Q: What does r2SCAN give for the (001) surface of Ti2GeO6 (space group P42/mnm) (17.6 Å film)?
A: The ionisation energy is 6.2 eV.

Q: What does HSE06+D3(BJ) give for a nanosheet of W2Mo3S2Se8 (space group Cm) (1-layer-thick film)?
A: The ionisation energy is 5.7 eV.

Q: What does HISS+SOC give for Rb2TeO2F4 (1 0 1) (space group I4/m) (20.4 Å thick layer)?
A: The ionisation energy is 8.4 eV.

Q: What does r2SCAN give for CuPt-ordered In0.5Ga0.5Sb (11-20) (6.7 Å thick layer)?
A: The ionisation energy is 4.8 eV.

Q: What does MS-PBEl give for the (11-20) surface of B5PAs3Sb (space group R3m) (6.8 Å film)?
A: The ionisation energy is 5.3 eV.

Q: What does BEEF-vdW give for RbNa2TaSe4 (1 0 0) (space group I-42m) (3.8 Å thick layer)?
A: The ionisation energy is 5.6 eV.

Q: What does vdW-DF-C09 give for a sheet of Sb2Se3 (space group P21/c) (2 layers)?
A: The ionisation energy is 5.2 eV.
In the lab, Sb2Se3 (orthorhombic, Pbnm setting, Pnma) shows an ionisation energy of 5.13 eV ((100) face, XPS valence band edge and secondary electron cut-off).

Task: estimate the HSE06 result for Li2SnF6 (0 0 1) (space group P4_2/mnm) (13.8 Å thick layer).
Answer: ionisation energy 10.4 eV

Q: What does r2SCAN+D3(BJ) give for a nanosheet of Hf3SnS8 (space group P2/m) (thickness of 2 layers)?
A: The ionisation energy is 6.8 eV.

Q: What does PBEsol give for Pb3Sn3SeTe5 (1 1 0) (space group P2/m) (11.6 Å thick layer)?
A: The ionisation energy is 4.4 eV.

Q: What does HSE06 give for ordered In0.5Al0.5S (1 0 0) (space group C2) (10.0 Å thick layer)?
A: The ionisation energy is 5.0 eV.

Q: What does HSE06 give for a nanosheet of Pt2SSe2Te (space group P2_1) (thickness of 3 layers) (remark: doubtful)?
A: The ionisation energy is 6.2 eV.

Q: What does r2SCAN give for Ba2SnTe3 (11-20) (space group P-3m1) (9.5 Å thick layer)?
A: The ionisation energy is 4.1 eV.

Task: estimate the LDA result for CsLiHgF6 (11-20) (space group P312) (8.2 Å thick layer) (remark: doubtful: the cells may differ in a second way, such as a distortion that only some of them made, so their differences needn't come from the stated change).
Answer: ionisation energy 7.7 eV

Q: What does r2SCAN give for Cu2GeSTe2 (1 0 0) (space group Imm2) (4.2 Å thick layer)?
A: The ionisation energy is 4.9 eV.

Q: What does LDA give for the (100) surface of GaAs (space group P42/mnm) (13.8 Å film)?
A: The ionisation energy is 5.1 eV.
As measured, GaAs (F-43m) has an ionisation energy of 5.4 eV (single crystal, (100) face, 298 K, photoemission yield spectroscopy).

Q: What does HISS+SOC give for a (10-10) film of NaSrBi (about 7 Å thick (on the ordered crystal's own axes), with Ca for the outermost Sr)?
A: The ionisation energy is 3.5 eV.

Q: What does r2SCAN give for CaCuBi (10-10) (space group P6_3mc) (11.9 Å thick layer)?
A: The ionisation energy is 3.8 eV.

Q: What does TASK give for Zn2HfO4 (0 1 0) (space group Pbam) (9.6 Å thick layer)?
A: The ionisation energy is 5.9 eV.

Q: What does HSE12s give for NaLi4NBr2 (11-20) (space group R-3m) (9.5 Å thick layer)?
A: The ionisation energy is 4.0 eV.

Q: What does r2SCAN give for SrAg2GeS4 (0 0 1) (space group I222) (11.4 Å thick layer)?
A: The ionisation energy is 5.2 eV.

Q: What does PBEsol give for Ba2HgO2Br2 (0 1 0) (space group C2/m) (10.6 Å thick layer)?
A: The ionisation energy is 5.0 eV.

Q: What does HISS give for the (11-20) surface of Cs3K2AuAs2 (space group R-3m) (14.9 Å film)?
A: The ionisation energy is 2.4 eV.

Q: What does LDA give for a nanosheet of AuPS2 (remark: doubtful)?
A: The ionisation energy is 4.9 eV.

Task: estimate the HSE06 result for NaFeF3 (1 0 0) (space group Pnma) (8.5 Å thick layer).
Answer: ionisation energy 5.3 eV

Task: estimate the EV93 result for the (010) surface of MgLa2PtO6 (space group P21/c) (5.6 Å film).
Answer: ionisation energy 4.6 eV

Q: What does HSEsol give for K5AuI4 (1 1 0) (space group I4/mmm) (13.9 Å thick layer)?
A: The ionisation energy is 5.6 eV.

Task: estimate the LDA result for the (100) surface of CdHg2SeTe2 (space group Imm2) (11.3 Å film).
Answer: ionisation energy 5.2 eV

Q: What does PBEsol give for ordered Sn0.25Ge0.75 (1 1 0) (space group Pmm2) (H-terminated 10.6 Å slab)?
A: The ionisation energy is 4.5 eV.

Q: What does HSE06 give for the (100) surface of Ga3Al2As5 (space group I-4m2) (8.0 Å film)?
A: The ionisation energy is 5.6 eV.

Q: What does HSE06 give for TlInF3 (1 1 0) (space group C2/m) (16.7 Å thick layer)?
A: The ionisation energy is 6.3 eV.

Task: estimate the r2SCAN+rVV10 result for a nanosheet of ordered InSe0.75S0.25 (space group Pm) (thickness of 2 layers) (remark: doubtful).
Answer: ionisation energy 6.1 eV